First-principles data

DFT-PBE predicts that Ti3S2 (R32) has a density of 4.165 g/cm³, a mean distance to the nearest neighbour of 2.415 Å, a lattice constant a of 5.435 Å, a lattice constant c of 9.711 Å and a mean distance from the Ti site to its 8 nearest neighbours of 2.779 Å.
DFT-PBE gives ordered In0.6Ga0.4P0.8As0.2 (R3m) (-1.5% uniaxial strain along [0001]) a volume of 24.6 Å³ per atom.
DFT-HSE06 predicts that ScInN2 (P4/nmm) has a theoretical smallest direct gap of 1.716 eV.
PBE+U predicts that ordered Na0.4Li0.6FeO2 (P-1) has a largest spin moment on one atom of 4.280 μB.
PET-OMat-S (machine-learned potential) predicts that ilmenite-type MnNiO3 (-0.8% biaxial strain in the (0001) plane) has an energy relative to the unstrained cell of 1.353 meV/atom and a mean in-plane stress, positive in tension of -2.777 GPa.
HSE06+D3(BJ) gives cubic Cs2AgInBr6 a theoretical band gap of 1.34 eV. In experiments on Cs2AgInBr6 (Fm-3m), the optical gap is 2.36 eV (powder, diffuse reflectance).
DFT-PBE predicts that ScTlSe2 (R-3m) (remark: without LO-TO splitting) has a highest zone-center phonon frequency of 257 cm⁻¹.
DFT-PBEsol predicts that BiYAl2O6 (I-42m) (at 4 GPa) has a mean electron effective mass of 0.29 electron masses.